Calculated properties

Compound & Symmetry & System & Functional & Remark & Result & measured \\
\hline
ruthenium monosulfide & P4/nmm, #129 & 2D sheet, 1 monolayer & vdW-DF2 & - & energy of cleavage 0.31 J/m² & - \\
ordered Ba₀.₅Sr₀.₅Mg₆Zn₄ & P6̄m2, #187 & - & HSEsol & doubtful & electronic density of states near the Fermi level (within about 0.4 eV) 0.317 states/eV per atom & - \\
Sn2TiO4 & P42/mbc & Se substituting for Sn, 1 in 8 & r2SCAN+rVV10 & - & computed width of the largest electronic gap close to EF 1.046 eV; computed HOMO-LUMO gap 1.046 eV & undoped Sn2TiO4 (P42/mbc): band gap = 1.5 eV (powder, surface photovoltage spectroscopy) \\
Si₂CGe(110) slab & Fmm2, #42 & slab thickness = 13.0 Å & PET-OMat-S (machine-learned potential) & - & specific surface energy 0.98 J/m² & - \\
ZrIBr₂ & Ama2, #40 & Te substituting for I (TeI), sublattice concentration 1/8 & DFT (LDA) & - & substitution energy E_sub 0.74 eV & - \\
Sr₃Pd & Cmcm, #63 & Ba substituting for Sr (BaSr) (14-fold site), sublattice concentration 1/18 & DFT (r2SCAN) & - & substitution energy E_sub 0.05 eV & - \\
KAuTe₂ & P4/mbm, #127 & - & DFT (r2SCAN) & - & effective mass of electrons 0.59 m_0 & - \\
MgZnSiO4 & Pmc21 & neutral Mg vacancy, 28-atom cell, from the pure elements & DFT-PBEsol & doubtful & defect formation enthalpy ΔHf 7.00 eV & - \\
LaHO2 & P21/m & - & DFT-PBEsol & - & enthalpy of formation -2.68 eV/atom & - \\
HfTa6Mo2 & C2/m & (001) surface, 9.4 Å film & hybrid DFT (HSE06) & doubtful: it includes the strain energy of another functional's geometry & specific surface energy 2.74 J/m² & - \\
PdFe₆ & C2/m, #12 & - & DFT-PBEsol & - & computed energy gap 0.00 eV & - \\
Zr₂TiNbN₄(110) slab & P4mm, #99 & slab thickness = 8.9 Å & vdW-DF3-opt2 & - & work function φ 2.95 eV & - \\
BaScCuTe₃ & Cmcm, #63 & neutral H interstitial (Hᵢ), 36-atom simulation cell & r2SCAN+D3(BJ) & - & computed width of the largest electronic gap close to EF 0.536 eV; computed HOMO-LUMO gap 0.000 eV & - \\
TiBrClI & P2₁/m, #11 & - & r2SCAN+D3(BJ) & doubtful: the cell's symmetry or starting geometry may have kept it from a lower structure & electronic density of states near the Fermi level (within about 0.4 eV) 0.637 states/eV per atom; degree of spin polarisation around EF 29.61 %; maximum spin magnetic moment on a single atom 0.146 Bohr magnetons & - \\
NbMoRuC & P-6m2 & Zr substituting for Nb, 1 in 8 & DFT-PBEsol & - & electronic density of states near the Fermi level (within about 0.4 eV) 0.611 states/eV per atom & - \\
zinc orthosilicate & I4̄2d, #122 & Cr substituting for Zn (CrZn), sublattice concentration 1/12 & DFT (r2SCAN) & - & net magnetic moment of the simulation cell (spin only) 4 Bohr magnetons; maximum spin magnetic moment on a single atom 3.229 Bohr magnetons & - \\
Pt₂Ni₃ & I4/mmm, #139 & - & r2SCAN+rVV10 & doubtful: it includes the strain energy of another functional's geometry & enthalpy of formation -0.02 eV/atom & - \\
MgIrZn(110) slab & I4mm, #107 & slab thickness = 8.9 Å & r2SCAN+SOC & - & electronic density of states near the Fermi level (within about 0.2 eV) 0.575 states/eV per atom & - \\
Ga3Al2N4P & Cm & Mg substituting for Al (site 1 of 2), 1 in 6 & DFT-PBEsol & - & substitution energy E_sub 0.87 eV & - \\
CsCl-type ScIr & - & - & hybrid DFT (HSE06) & doubtful: it includes the strain energy of another functional's geometry & enthalpy of formation -1.24 eV/atom & formation enthalpy = -180 kJ/mol (give or take 0.031, by direct synthesis calorimetry) \\
HfTa₄Ir₅(110) slab & P4/mmm, #123 & slab thickness = 4.1 Å & HSEsol & - & electronic density of states near the Fermi level (within about 0.2 eV) 0.692 states/eV per atom & - \\
K₂OsO₂Cl₄ & I4/mmm, #139 & Te substituting for Cl (TeCl), sublattice concentration 1/16 & hybrid DFT (HSE06) & - & computed width of the largest electronic gap close to EF 1.681 eV; computed HOMO-LUMO gap 1.681 eV; net magnetic moment of the simulation cell (spin only) 1 Bohr magnetons; maximum spin magnetic moment on a single atom 0.432 Bohr magnetons & - \\
PdFeOTe(101) slab & P4/nmm, #129 & slab thickness = 10.5 Å & DFT-PBEsol & doubtful: the cells may differ in a second way, such as a distortion that only some of them made, so their differences needn't come from the stated change & average nearest-neighbor distance 2.278 Å & - \\
KNa2NiO2 & I4/mmm & - & DFT (r2SCAN) & - & lattice parameter a 4.614 Å; c-axis length 9.080 Å & - \\
Sr₂InTaO₆ & C2/m, #12 & Se substituting for O (SeO) (3-fold site), sublattice concentration 1/24 & DFT (r2SCAN) & - & computed width of the largest electronic gap close to EF 3.591 eV; computed HOMO-LUMO gap 3.591 eV & undoped Sr2InTaO6 (P21/c): band gap = 3.84 eV (powder, diffuse reflectance) \\
Ca₂MnSbO₆ & C2/m, #12 & neutral Mn on the Ca site (MnCa), 40-atom cell, chemical potentials of the pure elements & hybrid DFT (HSE06) & not the ground state & defect formation enthalpy ΔHf 3.04 eV & - \\
Zr4ZnGaC2 & P-6m2 & (11-20) surface, 8.2 Å film & r2SCAN+SOC & - & electronic density of states near the Fermi level (within about 0.2 eV) 0.610 states/eV per atom & - \\
Y2Si2O7 & P21/m & Bi substituting for Si (site 1 of 2), 1 in 8 & r2SCAN+rVV10 & - & net magnetic moment of the simulation cell (spin only) 1 Bohr magnetons; maximum spin magnetic moment on a single atom 0.240 Bohr magnetons & - \\
La₂Au₄ZnGa₃ & P4̄m2, #115 & Li substituting for Ga (LiGa) (5-fold site), sublattice concentration 1/12 & PET-OMat-S (machine-learned potential) & - & substitution energy E_sub 0.35 eV & - \\
Ti₂Rh & I4/mmm, #139 & Sb substituting for Ti (SbTi), 25% Sb substitution & vdW-DF3-opt1 & - & electronic density of states near the Fermi level (within about 0.4 eV) 0.771 states/eV per atom & - \\
CaVAs₂O₈(100) slab & C2/m, #12 & slab thickness = 4.0 Å & HSEsol & - & net magnetic moment μ 0.08 μB/atom & - \\
Fe₂Pd₅Au & Pbam, #55 & neutral Pd on the Au site (PdAu), 32-atom simulation cell & r2SCAN+rVV10 & - & electronic density of states near the Fermi level (within about 0.4 eV) 0.732 states/eV per atom; degree of spin polarisation around EF -56.07 %; net magnetic moment of the simulation cell (spin only) 34.79 Bohr magnetons; maximum spin magnetic moment on a single atom 3.613 Bohr magnetons & - \\